compound & space group & case & functional & remark & result & expt. \\
\hline
CaPtGa₆ & #123 & - & r2SCAN+rVV10 & - & electronic DOS in a window of about ±0.2 eV centered on the Fermi energy 0.285 states/eV per atom & - \\
CdSc₂Ni & #123 & - & AM05 & doubtful: it includes the strain energy of another functional's geometry & formation enthalpy -0.39 eV per atom & - \\
Sc₂Si₄O₁₁ & #2 & -1.6% [100] uniaxial strain & evGW@r2SCAN & - & calculated Eg 8.29 eV & - \\
Pb₂CuInO₃S & #129 & - & r2SCAN meta-GGA & - & hole effective mass (harmonic mean over directions) 2.192 mₑ; median optical excitation energy 4.492 eV & - \\
CuCdHgGaS₄ & #82 & in the CuCdHgGaSe₄ lattice & r2SCAN meta-GGA & doubtful: the gap is so narrow that the bands may be crossed or inverted & calculated smallest valence-to-conduction band gap at the same k-point 0.088 eV & - \\
Ge2SeTe & - & sheet, -1.5% uniaxial strain along a shortest lattice vector & evGW0@r2SCAN & - & calculated smallest valence-to-conduction band gap at the same k-point 1.106 eV & - \\
Cu6AlGe & P4/mmm & - & r2SCAN meta-GGA & - & electronic DOS in a window of about ±0.2 eV centered on the Fermi energy 0.282 states/eV per atom & - \\
Ta6V2Au & Immm & - & GGA-PBEsol & - & lowest ω_opt(Γ) (< 0 if imaginary) 75.83 cm-1 & - \\
InGaSTe & #46 & at 4.5 GPa & r2SCAN meta-GGA & - & dilatation ΔV/V -13.96 % & - \\
C₁₈H₁₀Cl₂O₂S₂ & #2 & at 2 GPa & HSE06+D3 & - & longest center-to-vertex distance in the O coordination polyhedron 1.224 Å; dilatation ΔV/V -11.55 % & - \\
K8NaLi3P4 & Imm2 & - & WC & - & calculated smallest valence-to-conduction band gap at the same k-point 0.607 eV & - \\
CrTi₂NbN₄ & #8 & magnetic configuration: parallel & GGA-PBEsol & - & net magnetic moment μ 0.23 μB per atom & - \\
Nb₂Mo₅ & #166 & - & DFT-LDA & - & electronic DOS in a window of about ±0.2 eV centered on the Fermi energy 0.515 states/eV per atom & - \\
Ni₂CoAl₄ & #123 & - & GGA-PBEsol & - & C13 121.7 GPa; C33 222.2 GPa; C44 93.22 GPa; highest spin moment of any atom 0.407 μB; isotropic Poisson ratio (VRH) 0.290; vL (polycrystal) 6.849 km s⁻¹ & - \\
AlBN₂ & #115 & ε_biax = +3% in the (110) plane, all other strains zero & GGA-PBEsol & without LO-TO splitting & highest optical phonon frequency at Γ 1010 cm-1 & - \\
L12 VPd₃ & - & (001) in-plane biaxial strain of +1% & r2SCAN meta-GGA & - & atomic volume 14.7 Å3/atom & unstrained VPd3 (I4/mmm): volume = 14.34 Å³/atom (diffraction) \\
Ni₄SiGe & #31 & - & GGA-PBEsol & - & electronic DOS in a window of about ±0.4 eV centered on the Fermi energy 0.434 states/eV per atom & - \\
PbGe₃O₈ & #12 & +1.6% uniaxial deformation along [010], cell otherwise fixed & GGA-PBEsol & - & energy relative to the unstrained structure 3.254 meV/atom; longitudinal stress in uniaxial tension (+) or compression (−) 6.600 GPa & - \\
CsCaBi & #129 & at 3 GPa & r2SCAN meta-GGA & doubtful & hole effective mass (harmonic mean over directions) 2.547 mₑ & - \\
PtPd₃Fe₄ & #139 & FM spin arrangement & PBEsol+SOC & - & electronic DOS in a window of about ±0.4 eV centered on the Fermi energy 0.751 states/eV per atom; highest spin moment of any atom 2.863 μB; magnitude of the largest atomic orbital magnetic moment 0.075 μB & - \\
kesterite-type Cu₂ZnSnSe₄ & - & - & PET-OMat-S+D3(BJ) (machine-learned potential) & - & formation enthalpy -0.34 eV per atom & formation enthalpy = -392 kJ/mol (calorimetry of direct synthesis from the elements) \\
Ni₄Cu₃Zn & #139 & (100) in-plane biaxial strain of -0.8% & GGA-PBEsol & doubtful: the average over energy may be far from the value at the Fermi level itself, and can even change the other way & electronic DOS in a window of about ±0.2 eV centered on the Fermi energy 1.179 states/eV per atom & - \\
NdRh6Ge4 & P-6m2 & at 12 GPa & r2SCAN meta-GGA & - & dilatation ΔV/V -5.295 % & - \\
MgHg₄Zn₃Te₈ & #156 & - & GAM & - & calculated Eg 0.19 eV & - \\